DFT results

silver(I) phosphide [#25]
functional: r2SCAN
volume per atom: 17.1 A^3/atom

lead monosulfide, 2D sheet, constrained to the SnS lattice
functional: HSE06@PBE
computed minimum direct energy gap: 2.023 eV

octalithium plumbate [#148]
functional: PBE+D3
remark: doubtful
hole effective mass (harmonic mean over directions): 1.950 m_0

ordered Cs0.5Rb0.5AlCl3 [#216], constrained to the CsRbTl2Cl6 lattice
functional: PBEsol
computed bandgap: 2.69 eV

ordered Mg0.5Zn0.5O [#115], biaxial ε∥ = -1.5%, (001) plane
functional: PBE
remark: without LO-TO splitting
highest-frequency Γ mode without LO–TO splitting: 527 1/cm

Mo [Im-3m], at 6 GPa
functional: PBEsol
volume per atom: 15.0 A^3/atom
measured: Mo (Im-3m) at ambient pressure: volume = 15.59 Å³/atom (diffraction)

Ta3CB2 [#38]
functional: PBEsol
electronic DOS in a window of about ±0.4 eV centered on the Fermi energy: 0.400 states/eV per atom

ScAg2 [I4/mmm], +1.5% uniaxial strain along [110], other dimensions held
functional: PBE
lowest optical phonon frequency at Γ (imaginary shown as negative): 109.7 1/cm

Cs3Rb [Fm-3m], -2% biaxial strain in the (111) plane
functional: PBEsol
electronic DOS in a window of about ±0.2 eV centered on the Fermi energy: 1.064 states/eV per atom
avg. Fermi velocity vF: 4.412 10⁵ m/s
strain energy per atom: 1.346 meV/atom
avg. in-plane stress (+ = tension): -0.113 GPa

TiPS4, 2D sheet, constrained to the CrPS4 lattice
functional: LDA
work function φ: 4.97 eV

NiSb2VO6 [P21/c]
functional: PBE+U
volume per atom: 12.7 A^3/atom

ordered Zr0.5Ti0.5O2 [#115]
functional: LDA
computed bandgap: 2.38 eV
measured: Zr0.5Ti0.5O2 (alloy, Pbcn): band gap = 3.65 eV (diffuse reflectance at room temperature)

Cs4HgNi3F12 [#166]
functional: PBEsol
volume per atom: 16.8 A^3/atom

NiCo2Si6 [#164], external pressure of 5 GPa
functional: LDA
electronic DOS in a window of about ±0.2 eV centered on the Fermi energy: 0.231 states/eV per atom

Ga2AlSb3 [#44]
functional: LDA
volume per atom: 28.0 A^3/atom

magnesium metagermanate [#148], constrained to the MgTiO3 lattice
functional: PBE
VRH shear modulus G: 80.98 GPa
E_VRH: 202.4 GPa
elastic constant C11: 291.4 GPa
elastic constant C12: 103.1 GPa
elastic constant C13: 49.87 GPa

BiSb3Te6, 2D sheet, biaxial strain ε∥ = +1.5%
functional: PBEsol
avg. NN distance rNN: 3.015 angstrom
separation of the outermost nuclei along the surface normal: 7.286 angstrom
shortest Sb nearest-neighbour distance: 2.946 angstrom
largest Sb–ligand distance in the first coordination shell: 3.194 angstrom

Co3Zn6Al4 [P63/mmc]
functional: PBE
lattice parameter a: 7.323 angstrom
unit-cell edge length c: 7.786 angstrom

B2 WMo [Pm-3m], -1.5% uniaxial strain along [111]
functional: LDA
volume per atom: 15.1 A^3/atom

GeSi3O8 [C2/m], -1% biaxial strain in the (100) plane
functional: rigid-ion Morse (force field)
volume per atom: 8.5 A^3/atom

Mg2ZnO3 [#156], P3m1 configuration, 17% heteroatomic pairs
functional: PBEsol+U
remark: doubtful: it includes the strain energy of another functional's geometry
total energy with respect to the P3m1 configuration with 33% unlike-atom pairs: 2.344 meV/atom

InAl5N6 [#146]
functional: PBEsol
lattice parameter a: 5.510 angstrom
unit-cell edge length c: 15.33 angstrom
D_calc: 4.125 g/cm^3
avg. NN distance rNN: 1.912 angstrom

ZrPtGe [#216]
functional: PBEsol
volume per atom: 19.2 A^3/atom
measured: ZrPtGe (Pnma): volume = 16.91 Å³/atom (295 K, diffraction)

Hf3SnO8 [#2]
functional: PBEsol
formation enthalpy: -3.15 eV per atom